DFT results

Formula & Symmetry & Case & Theory & Result & experiment \\
\hline
Hf2CN & P4/mmm, No. 123 & - & PET-OMAD-S (machine-learned potential) & VRH shear modulus G 171.0 GPa; VRH-averaged elastic modulus E 416.6 GPa; maximum zone-centre vibrational frequency of the computational cell 587.8 1/cm; energy of mixing ΔE_mix (reference states: HfC and HfN, both in space group Fm-3m) -77.86 meV per atom; ν_VRH 0.218; vL (polycrystal) 5.931 km s⁻¹ & - \\
AuGa2 & Fm-3m & - & MACE-MPA-0 (machine-learned potential) & VRH shear modulus G 13.73 GPa; VRH-averaged elastic modulus E 38.56 GPa; elastic constant C11 78.58 GPa; elastic constant C12 61.40 GPa; elastic constant C44 18.80 GPa; ν_VRH 0.404 & - \\
PtCu3 & Pm-3m & - & DFT (PBEsol) & VRH shear modulus G 62.14 GPa; VRH-averaged elastic modulus E 168.7 GPa; elastic constant C11 243.7 GPa; elastic constant C12 173.7 GPa; elastic constant C44 91.20 GPa; ν_VRH 0.357 & - \\
gamma-copper(I) iodide & - & - & PET-OMAD-S (machine-learned potential) & VRH shear modulus G 15.19 GPa; VRH-averaged elastic modulus E 41.28 GPa; elastic constant C11 59.94 GPa; elastic constant C12 43.13 GPa; elastic constant C44 22.56 GPa; maximum zone-centre vibrational frequency of the computational cell 154.7 1/cm & C11 = 45.1 GPa (sphalerite), C12 = 30.7 GPa (sphalerite), C44 = 18.2 GPa (sphalerite) \\
HfRuPtSi2 & I-4m2 & - & PET-OMat-S (machine-learned potential) & VRH shear modulus G 83.73 GPa; VRH-averaged elastic modulus E 220.1 GPa; elastic constant C11 291.0 GPa; elastic constant C12 174.6 GPa; elastic constant C13 123.2 GPa; elastic constant C33 352.8 GPa & - \\
cubic boron arsenide & F-43m, No. 216 & - & DFT (PBEsol) & VRH shear modulus G 127.8 GPa; VRH-averaged elastic modulus E 294.3 GPa; elastic constant C11 276.6 GPa; elastic constant C12 72.88 GPa; elastic constant C44 148.7 GPa & shear modulus = 128 GPa (zincblende, single crystal, averaged), Young's modulus = 388 GPa (cubic, single crystal), C11 = 285 GPa (cubic, single crystal, 298 K), C12 = 76 GPa (single crystal, 295 K, picosecond interferometry), C44 = 149 GPa (zinc blende, single crystal, 300 K, picosecond ultrasonics with literature bulk modulus) \\
C15 Laves phase TaV2 & - & - & PET-MAD-S 1.6 (machine-learned potential) & VRH shear modulus G 78.61 GPa; VRH-averaged elastic modulus E 204.5 GPa; elastic constant C11 293.1 GPa; elastic constant C12 110.1 GPa; elastic constant C44 71.02 GPa; ν_VRH 0.301 & shear modulus = 47.8 GPa (10 K, resonant ultrasound spectroscopy), Poisson's ratio = 0.375 (300 K, resonant ultrasound spectroscopy); TaV2 (alloy, Im-3m): Young's modulus = 143.8 GPa (295 K, resonant ultrasound spectroscopy) \\
zinc selenide & - & under an applied pressure of 1 GPa & DFT (PBE) & VRH shear modulus G 27.14 GPa; VRH-averaged elastic modulus E 70.93 GPa; elastic constant C11 83.79 GPa; elastic constant C12 49.91 GPa; elastic constant C44 37.21 GPa & ZnSe (F-43m) at ambient pressure: shear modulus = 29.1 GPa, Young's modulus = 67.2 GPa (polycrystal, 298 K, chemical vapour deposited), C44 = 44.1 GPa (298 K); ZnSe (cubic, F-43m) at ambient pressure: C11 = 81 GPa (293 K), C12 = 50.7 GPa \\
α-Mg3Bi2 & P-3m1 & - & DFT (PBEsol) & VRH shear modulus G 15.74 GPa; VRH-averaged elastic modulus E 41.76 GPa; elastic constant C11 62.72 GPa; elastic constant C12 35.96 GPa; elastic constant C13 23.35 GPa; elastic constant C33 70.59 GPa & shear modulus = 13.4 GPa (resonant ultrasound spectroscopy), Young's modulus = 36 GPa (by resonant ultrasound spectroscopy) \\
TiTaNbC3 & I4mm, No. 107 & - & PET-OMat-S (machine-learned potential) & VRH shear modulus G 178.1 GPa; VRH-averaged elastic modulus E 441.2 GPa; elastic constant C11 514.6 GPa; elastic constant C12 203.6 GPa; elastic constant C13 130.1 GPa; elastic constant C33 575.3 GPa & - \\
W7Ta & Pm-3, No. 200 & - & DFT (PBEsol) & VRH shear modulus G 124.6 GPa; VRH-averaged elastic modulus E 328.5 GPa; elastic constant C11 593.3 GPa; elastic constant C12 154.5 GPa; elastic constant C44 83.74 GPa; ν_VRH 0.318 & - \\
NbFeSb & F-43m & - & DFT (PBEsol) & VRH shear modulus G 87.22 GPa; VRH-averaged elastic modulus E 225.9 GPa; elastic constant C11 341.9 GPa; elastic constant C12 105.0 GPa; elastic constant C44 70.94 GPa; ν_VRH 0.295 & - \\